Calculated properties

Within r²SCAN, Pd4Ag2MgZn intermetallic [P4/mmm, no. 123] is found to have a DOS within ~0.2 eV of EF of 0.251 states/eV per atom, a Hill shear modulus of 39.86 GPa, a modulus of elasticity (Hill average) of 108.8 GPa, a stiffness matrix element C11 of 189.4 GPa, a stiffness matrix element C12 of 84.42 GPa and a stiffness matrix element C13 of 126.8 GPa.
Within r2SCAN+D4, selenium monosulfide (SeS) [P1, no. 1] (at 1.5 GPa) is found to have a calculated band-gap energy of 1.6 eV.
Within HSE06, Sn4Mg4Te3SSe4 [P1, no. 1] is found to have a calculated band-gap energy of 1.1 eV.
Within LAK, Ga2B2P3Sb [R3m, no. 160] (biaxial ε∥ = +4.5%, (0001) plane) is found to have an electron band mass of 0.21 m0.
Zn2Mg2Se3Te [P3m1, no. 156] was studied in r²SCAN, where its calculated band-gap energy equals 1.3 eV.
Within PBEsol+DMFT, manganese(II) niobate (MnNb2O6) [P4_2/mnm, no. 136] (in the CuNb2O6 lattice) is found to have a largest lasting magnetic moment of any d shell in the paramagnetic regime of 4.754 μB and a largest instantaneous d-shell magnetic moment of 4.780 μB.
Within optPBE-vdW, gadolinium manganese silicide (GdMn2Si2) [I4/mmm, no. 139] is found to have a magnetic moment of 2.1 μB per atom. Experiment gives it a saturation moment per atom of 0.9 μB (tetragonal ThCr2Si2-type, 5 K, vibrating sample magnetometry).
Sn3NbS3Se5 [Pm, no. 6] was studied in LDA, where its DOS within ~0.4 eV of EF equals 0.228 states/eV per atom.
Within r²SCAN, trichromium dicarbide (Cr3C2) [Cmcm, no. 63] (biaxial ε∥ = +3%, (001) plane) is found to have a calculated band-gap energy of 0.0 eV. As measured, unstrained Cr3C2 (Pnma) has a band gap of 0 eV (metallic, no gap).
Within revTPSS, vanadium hafnium tantalum silicide (VHf2TaSi4) [Pmmm, no. 47] (at 6 GPa) is found to have a DOS within ~0.2 eV of EF of 0.472 states/eV per atom.
SnPbGe4Si10 [Amm2] (+1.5% biaxial strain in the (010) plane) was studied in r²SCAN (remark: doubtful), where its electron band mass equals 0.24 m0.
silicon monotelluride (SiTe) [Cmc2_1, no. 36] (-0.75% axial strain in the [001] direction) was studied in r2SCAN+rVV10, where its electron band mass equals 0.22 m0.